Simulation summary

compound; symmetry; case; theory; remark; result; measured
BaSrZr2O6; Amm2; +1.2% axial strain in the [001] direction; HSE06; -; calculated band gap 4.80 eV; -
alpha-Si3N4; P31c; -; GLLB-SC; -; calculated band gap 7.49 eV; optical gap 5.6 eV (powder, diffuse reflectance edge)
YInAlN3; I4mm; at 2.5 GPa; PET-OMAD-S (machine-learned potential); -; volume 11.8 Å³ per atom; -
PbV3O7; P21/m; -; r2SCAN; -; largest spin moment on one atom 1.160 μB; -
TiBiSc2O6; R32; -; PW91; -; volume 12.8 Å³ per atom; -
SnHfO4; P-421m; -; PBEsol; -; "elastic constant C13 154.0 GPa; elastic constant C33 411.2 GPa; elastic constant C44 97.53 GPa; transverse speed of sound in a polycrystal 3.421 km/s; elastic Debye temperature 492.9 K"; -
BiSbSTe2; R3m; -; PBEsol+D3(BJ); -; volume 27.9 Å³ per atom; -
Sn3Si; P3m1; -2.25% axial strain in the [0001] direction; rev-vdW-DF2; -; density of states within about 0.2 eV of the Fermi level 0.091 states/eV per atom; -
cubic RbPbCl3; -; at 2 GPa; PBE; -; mean electron effective mass 0.25 electron masses; -
Al3PAs2; P3m1; biaxially strained by -0.5% in the (0001) plane; PBE0; -; calculated band gap 2.76 eV; -
NaBaSnBiO6; F-43m; -; AM05; doubtful; density of states within about 0.2 eV of the Fermi level 0.136 states/eV per atom; -
Ru5GeSi2; P2/m; biaxially strained by -3% in the (100) plane; PBEsol; doubtful: the average over energy may be far from the value at the Fermi level itself, and can even change the other way; density of states within about 0.4 eV of the Fermi level 0.721 states/eV per atom; -
ZrW3Si2Ge2; Pmm2; -; PET-OMat-S (machine-learned potential); doubtful: it relaxed to a cell whose proportions differ from the given one's by over 8%; "shear modulus (Hill average) 62.37 GPa; Young's modulus (Hill average) 166.9 GPa"; -
MnFeNi6; P4/mmm; +3% axial strain in the [001] direction; LDA; -; "spin polarisation near the Fermi level -13.22 %; largest spin moment on one atom 2.972 μB; energy relative to the unstrained cell 5.565 meV/atom; uniaxial stress, positive in tension 5.939 GPa"; -
Ta4WN5; P-6m2; +1% axial strain in the [0001] direction; r2SCAN; -; "density of states within about 0.2 eV of the Fermi level 0.237 states/eV per atom; energy relative to the unstrained cell 2.366 meV/atom; uniaxial stress, positive in tension 6.939 GPa"; -
MgZnO2; R3m; at 4 GPa; r2SCAN; -; calculated smallest direct gap 2.035 eV; MgZnO2 (alloy, P63mc): band gap 4.5 eV (film)
CrMn2GaN; P4/mmm; -2% biaxial strain in the (001) plane; LDA; -; "lattice constant a 3.640 Å; lattice constant c 7.482 Å; density 8.229 g/cm³; mean distance to the nearest neighbour 1.978 Å; shortest distance from Cr to its first shell of neighbours 1.820 Å; longest distance from Cr to its first shell of neighbours 1.820 Å"; -
MnPtNi6; P4/mmm; +2% axial strain in the [110] direction; PBEsol; -; "density of states within about 0.2 eV of the Fermi level 1.577 states/eV per atom; spin polarisation near the Fermi level -33.14 %; largest spin moment on one atom 3.117 μB; energy relative to the unstrained cell 3.420 meV/atom; uniaxial stress, positive in tension 4.769 GPa"; -
WMoP2I2; Pmc21; at 2 GPa; r²SCAN+rVV10; -; density of states within about 0.4 eV of the Fermi level 0.546 states/eV per atom; -
CeTe3; -; nanosheet, biaxially strained in plane by +2%; LDA; doubtful; "density of states within about 0.2 eV of the Fermi level 1.596 states/eV per atom; spin polarisation near the Fermi level 78.55 %"; -
SnPTe3; P21/c; -; PBE; -; formation energy -0.03 eV per atom; -
Ta2O5; Pmm2; biaxially strained by -1% in the (001) plane; PBE0@PBE; -; calculated band gap 4.54 eV; unstrained Ta2O5 (phase not stated): band gap 3.9 eV
PtNiCu3; R3m; +1% biaxial strain in the (0001) plane; LDA; -; "density of states within about 0.2 eV of the Fermi level 0.788 states/eV per atom; spin polarisation near the Fermi level -37.18 %; largest spin moment on one atom 0.351 μB"; -
W3AlC2; P63/mmc; -1.6% axial strain in the [0001] direction; PBEsol; -; "lattice constant a 3.050 Å; lattice constant c 18.24 Å; density 13.62 g/cm³; mean distance to the nearest neighbour 2.223 Å; shortest distance from Al to its first shell of neighbours 2.777 Å; longest distance from Al to its first shell of neighbours 3.050 Å"; -
Sr2PbTiO6; Amm2; -; PBEsol; -; hole mass (harmonic mean over directions) 1.363 m_e; -
AgCuAl6; P4/mmm; biaxially strained by +0.8% in the (001) plane; PET-OMAD-S (machine-learned potential); -; "energy relative to the unstrained cell 0.710 meV/atom; mean in-plane stress, positive in tension 0.823 GPa"; -
Ti2CoPtSi2; P21/m; +1.2% axial strain in the [100] direction; PBEsol; -; "lattice constant a 6.260 Å; lattice constant b 3.695 Å; lattice constant c 7.075 Å; density 8.237 g/cm³; mean distance to the nearest neighbour 2.385 Å; shortest distance from Si to its first shell of neighbours 2.237 Å"; -
rutile HfO2; P42/mnm; -2% uniaxial strain along [100]; WC; -; volume 12.5 Å³ per atom; unstrained HfO2 (P21/c): volume 11.53 Å³/atom (diffraction)
MnCo2Ge; Fm-3m; -; r2SCAN; -; volume 11.5 Å³ per atom; -
Ir4In5Ga3; P-43m; -; r2SCAN; -; volume 19.8 Å³ per atom; -
NbPF; P-6m2; -; LDA; doubtful: it includes the strain energy of another functional's geometry; formation energy -1.15 eV per atom; -
A15 V3Al; -; -; AM05; -; net magnetic moment 0.21 μB per atom; -